Calculated properties

## Mg5ZnO6 (P4/mmm, no. 123)
PET-MAD-S 1.6 (machine-learned potential) results
atomic volume: 9.4 Å³/atom

## Y2AuAg (Fm-3m, no. 225)
r²SCAN+SOC results
atomic volume: 23.2 Å³/atom

## ordered Mg0.5Cd0.25Zn0.25O (P-4m2, no. 115)
LDA results
atomic volume: 12.5 Å³/atom

## 1T-SnSe2 (P-3m1, no. 164)
r²SCAN+rVV10 results
atomic volume: 26.4 Å³/atom
lab value: volume = 25.74 Å³/atom (diffraction)

## K2PbHfTe4 (P2/m, no. 10), external pressure of 1 GPa
r²SCAN+rVV10 results
atomic volume: 33.5 Å³/atom

## TaIr2Ga (P4/mmm, no. 123)
r²SCAN results
atomic volume: 14.8 Å³/atom

## ordered Mg0.5Cd0.5O (I-42d, no. 122)
r²SCAN results
atomic volume: 13.9 Å³/atom

## Mo3Al5 (Fmm2, no. 42)
r²SCAN results
atomic volume: 15.3 Å³/atom

## WS2 (R-3m, no. 166)
rVV10 results
atomic volume: 18.5 Å³/atom
lab value: WS2 (R3m): volume = 17.74 Å³/atom (diffraction)

## LaAuCuGa (R3m)
HSE06 results
atomic volume: 21.2 Å³/atom

## NaIrTe2 (P-3m1, no. 164)
MS2 results
atomic volume: 24.7 Å³/atom

## RbMgAuS2 (Cmme, no. 67)
PBEsol results
atomic volume: 24.9 Å³/atom